DFT results

DFT-PBEsol run on face-centered cubic Pb finished: directionally averaged bare plasma frequency = 9.424 eV, mean ρ_0 × λ over crystal directions = 8.045 10⁻¹⁶ Ω m²; vs expt.: plasma energy 7.36 eV (from a Drude fit to permittivity)
DFT-PBEsol run on Ag finished: directionally averaged bare plasma frequency = 9.211 eV, mean ρ_0 × λ over crystal directions = 8.359 10⁻¹⁶ Ω m²; vs expt.: plasma energy 9.2 eV (Drude fit with constant interband permittivity)
DFT-PBEsol run on PtAu (P4/mmm), 1 + 1 superlattice finished: directionally averaged bare plasma frequency = 6.686 eV, Drude plasma frequency for light polarized in the basal plane = 6.866 eV, ω_p ∥ c = 6.311 eV, mean ρ_0 × λ over crystal directions = 7.632 10⁻¹⁶ Ω m², resistivity–mean free path product in the basal plane = 7.042 10⁻¹⁶ Ω m², c-axis resistivity–mean free path product = 9.168 10⁻¹⁶ Ω m²
DFT-PBE run on intermetallic SnPb (P4/nmm), SL with (m, n) = (2, 2) finished: directionally averaged bare plasma frequency = 8.984 eV, Drude plasma frequency for light polarized in the basal plane = 9.144 eV, ω_p ∥ c = 8.656 eV, mean ρ_0 × λ over crystal directions = 8.068 10⁻¹⁶ Ω m², resistivity–mean free path product in the basal plane = 7.726 10⁻¹⁶ Ω m², c-axis resistivity–mean free path product = 8.853 10⁻¹⁶ Ω m²